Simulation summary

| Crystal | Symmetry | Case | Functional | Remark | Result | measured |
|---|---|---|---|---|---|---|
| Rh2MgB2 | I4/mmm | - | r2SCAN+rVV10 | - | formation energy from the elements -0.48 eV/atom | - |
| In3CuLa4 | Pmm2 | -0.5% strain applied along the [010] axis | HSE | - | DOS within ~0.2 eV of E_F 0.711 states/eV per atom; strain energy E_s 0.077 meV/atom; uniaxial tensile stress (negative in compression) -0.210 GPa | - |
| Ga2Fr2P2O | C2/m | - | r2SCANh | - | cell volume per atom 26.0 A^3/atom | - |
| BiNbO4 | C2/c | - | r²SCAN | - | orientationally averaged effective hole mass (harmonic average) 0.754 mₑ | - |
| AlCuS2 | P42/m | - | PET-OMAD-S (machine-learned potential) | - | cell volume per atom 22.5 A^3/atom | AlCuS2 (I-42d): volume = 18.57 Å³/atom (diffraction) |
| RhIrRuW | Pmmm | - | HSE | - | compression modulus 363 GPa | - |
| SrOCl | C2/m | on the lattice of CaOCl | HSE06+BSE | - | electron–hole binding energy of the lowest direct excitonic state 2.956 eV | - |
| GaScSb2Te6 | R3m | - | r2SCAN+rVV10 | - | theoretical bandgap energy 0.00 eV | - |
| InPdNb4 | P2/m | - | PET-OMat-S (machine-learned potential) | - | cell volume per atom 18.2 A^3/atom | - |
| RuHfK2O6 | Fm-3m | - | r²SCAN | doubtful: the cells may be in different spin or electronic states, so their differences needn't come from the stated change | DOS within ~0.2 eV of E_F 0.341 states/eV per atom | - |
| Ga2Al3P3As2 | R3m | - | GFN1-xTB (tight binding) | - | elastic stiffness constant C44 29.47 GPa; VRH Poisson's ratio 0.276; Vickers hardness predicted by an empirical model 5.163 GPa; polycrystalline longitudinal sound velocity 5.630 km/s; aggregate shear-wave velocity V_S 3.132 km/s; θ_D from elastic constants 370.2 K | - |
| GaAuS2 | I-42d | - | r2SCAN0+SOC | - | theoretical bandgap energy 1.82 eV | - |
| ZnNbF6 | P312 | - | MS-PBEl | doubtful: a missing or small moment may come from starting with too little spin, or none | DOS within ~0.2 eV of E_F 1.583 states/eV per atom | - |
| YSH | P-6m2 | -0.8% isotropic strain within the (11-20) plane | AM05 | - | theoretical lowest direct bandgap 1.889 eV | - |
| CaAuMnSi2 | I-4m2 | - | r²SCAN | without LO-TO splitting | highest-frequency Γ mode without LO–TO splitting 419 cm-1 | - |
| AlB2-type ScB2 | P6/mmm | - | r2SCAN+SOC | - | cell volume per atom 10.0 A^3/atom | volume = 10.08 Å³/atom (diffraction) |